| Compound | Space group | System | Theory | Result | experiment |
|---|---|---|---|---|---|
| Ni12YSi6 | R-3m | - | GGA-PBE | magnetic moment per atom 0.00 μ_B/atom | - |
| BaSe | Cmcm | gap: G0W0, wavelength: 589, thickness: 500 | r2SCAN+rVV10 with independent particles and G0W0's gap | ε∞ (IPA) 5.05 | BaSe (rock-salt, Fm-3m): electronic permittivity = 4.97 |
| CuNa3Ge4 | Pmmn | - | GGA-PBE | ΔHf -0.13 eV per atom | - |
| NiGd2Si3 | C2221 | - | r²SCAN | magnetic moment per atom 0.02 μ_B/atom | - |
| Zn24Nd4CaBa7 | Cm | - | a learned potential, harmonic, on a structure that the potential relaxed and DFT didn't | frequency of the softest zone-centre optic mode with a machine-learning interatomic potential (negative when imaginary) 27 1/cm; MLIP highest zone-center phonon frequency without the non-analytical correction 173 1/cm; MLIP-predicted frequency of the softest cell-doubling mode (negative for an unstable mode) 17 1/cm; most negative phonon frequency (MLIP, 0 if no imaginary modes) 0 1/cm; maximum phonon frequency (machine-learning potential) 174 1/cm; first moment of the normalised phonon DOS from a machine-learned potential 104 1/cm | - |
| PbBr3 | Pm-3m | - | r2SCAN+rVV10 | ΔHf -0.52 eV per atom | - |
| Au4La3Ge4 | Immm | - | r²SCAN | mass density 9.96 g/cc; energy relative to competing phases -4 meV/atom; cohesive energy of the solid 4.56 eV per atom; DOS at EF 0.34 per eV per atom | - |
| CuRbSe | P4/nmm | - | r²SCAN | ΔHf -0.69 eV per atom | - |
| Al2O2ClF | Pmmn | - | r2SCAN+rVV10 | mass density 3.22 g/cc; energy relative to competing phases 71 meV/atom; cohesive energy of the solid 5.65 eV per atom | - |
| MnSe | Cm | - | HSE | calculated E_gap 2.27 eV | MnSe (NaCl type, Fm-3m): band gap = 2.5 eV |
| Ni2La2Se | R-3m | - | r2SCAN+rVV10 | mass density 6.88 g/cc; energy relative to competing phases 27 meV/atom; cohesive energy of the solid 5.24 eV per atom; DOS at EF 0.84 per eV per atom | - |
| PtMgBa | P4/nmm | - | GGA-PBE | magnetic moment per atom 0.00 μ_B/atom | - |
| Ac3Pd4Bi | Pmmm | - | r²SCAN | V/N 26.8 Å³/atom | - |
| 2H-NbS2 | P63/mmc | - | r²SCAN | maximum on-site magnetic moment 0.44 Bohr magnetons; magnetization 0.00 T; energetic preference for ferromagnetism over the lowest-lying alternative ordering -6 meV per magnetic atom | - |
| Pb11Ba5F32 | I4/mmm | - | PBE0 | magnetic moment per atom 0.00 μ_B/atom | - |
| Ga5CoCe | P4/mmm | - | r²SCAN | magnetic moment per atom 0.10 μ_B/atom | - |
| marcasite-type FeP2 | Pnnm | - | r²SCAN | ΔHf -0.43 eV per atom | formation enthalpy = -42 kcal/mol (298 K) |
| Li3BN2 | P-3m1 | - | r²SCAN | ΔHf -0.80 eV per atom | Li3BN2 (P42/mnm): formation enthalpy = -534.5 kJ/mol (high-temperature oxide melt drop solution calorimetry) |
| Rh2ErLi | Fm-3m | compare: mixture | PBE against the same mixture | energy above the competing phase assemblage with the Perdew-Burke-Ernzerhof functional 43 meV/atom | - |
| Au3FeCl6 | R-3 | - | r2SCAN+U+rVV10 | mass density 6.21 g/cc | - |
| AgKCs4As2 | P63/mmc | - | r2SCAN+rVV10 | mass density 4.16 g/cc; energy relative to competing phases 55 meV/atom; cohesive energy of the solid 2.10 eV per atom | - |
| Hf2N2S | P-3m1 | - | GGA-PBE | mass density 9.59 g/cc; energy relative to competing phases 16 meV/atom; cohesive energy of the solid 6.98 eV per atom | - |
| CrInFr4Cl8 | Cmmm | - | r2SCAN+U | ΔHf -1.83 eV per atom | - |
| Bi4PtBr4 | C2/m | - | r2SCAN+D4 | ΔHf -0.51 eV per atom | - |